{"formula": "La2Ag2Sn3", "sg": "Cmcm, #63", "xc": "r²SCAN", "average volume per atom [Å3/atom]": 26.4}
{"formula": "Sc5O2", "sg": "C2/c, #15", "xc": "r²SCAN", "average volume per atom [Å3/atom]": 16.7}
{"formula": "InNb6Te3Se5", "sg": "P-6, #174", "xc": "r²SCAN", "average volume per atom [Å3/atom]": 21.9}
{"formula": "Cu2CdSnTe3S", "sg": "Cm, #8", "xc": "r2SCAN+rVV10", "average volume per atom [Å3/atom]": 27.3}
{"formula": "V3Te2Br4", "sg": "P-3m1, #164", "xc": "r2SCAN+rVV10", "average volume per atom [Å3/atom]": 25.5}
{"formula": "CsBa4LaSi6", "sg": "Pmmn, #59", "xc": "r2SCAN+rVV10", "average volume per atom [Å3/atom]": 31.0}
{"formula": "LiMgCd2ZnInS6", "sg": "P2/m", "xc": "r2SCAN+rVV10", "average volume per atom [Å3/atom]": 22.9}
{"formula": "SrTb3Sc2Mg2Ge4H3", "sg": "P4/nmm, #129", "xc": "r²SCAN", "average volume per atom [Å3/atom]": 19.0}
{"formula": "BaCa2Ru2O7", "sg": "Cmc21, #36", "xc": "r2SCAN+rVV10", "average volume per atom [Å3/atom]": 12.7}
{"formula": "Li8MgNi", "sg": "P4mm, #99", "xc": "r²SCAN", "average volume per atom [Å3/atom]": 19.2}
{"formula": "Ag2HfI2Cl4", "sg": "P2/c, #13", "xc": "r2SCAN+rVV10", "average volume per atom [Å3/atom]": 29.3}
{"formula": "CsSc2Se3", "sg": "P-3m1", "xc": "r²SCAN", "average volume per atom [Å3/atom]": 26.0}
{"formula": "Bi16TiSi11O47(O2)", "sg": "P1", "xc": "HSE", "average volume per atom [Å3/atom]": 14.8}
{"formula": "NdCuTe2", "sg": "P21/c, #14", "xc": "r2SCAN+rVV10", "average volume per atom [Å3/atom]": 26.8}
{"formula": "Dy6H", "sg": "P-31m", "xc": "r²SCAN", "average volume per atom [Å3/atom]": 27.3}
{"formula": "Ti8Mn2Fe3Ir3Pb2", "sg": "I4/mmm", "xc": "r²SCAN", "average volume per atom [Å3/atom]": 16.5}
{"formula": "AgC4N3", "sg": "Ima2", "xc": "r2SCAN+rVV10", "average volume per atom [Å3/atom]": 14.8}
{"formula": "TlBa2F5", "sg": "Cm, #8", "xc": "r2SCAN+rVV10", "average volume per atom [Å3/atom]": 20.6}
{"formula": "Ba2GdTaO6", "sg": "I4/m, #87", "xc": "r²SCAN", "average volume per atom [Å3/atom]": 15.4}
{"formula": "AgGaO2", "sg": "P-4m2", "xc": "r²SCAN", "average volume per atom [Å3/atom]": 13.4, "lab value": "AgGaO2 (Pna21): volume = 13.59 Å³/atom (293 K, diffraction)"}
{"formula": "Ag3As2O7", "sg": "P-421m, #113", "xc": "r²SCAN", "average volume per atom [Å3/atom]": 15.6}
{"formula": "GdBi17As6Te17S", "sg": "P1, #1", "xc": "r2SCAN+rVV10", "average volume per atom [Å3/atom]": 33.3}
{"formula": "NaSc36As32Te8", "sg": "P3m1", "xc": "r2SCAN+rVV10", "average volume per atom [Å3/atom]": 22.4}
{"formula": "SrCaTiO4", "sg": "Pbcm", "xc": "HSE", "average volume per atom [Å3/atom]": 12.9}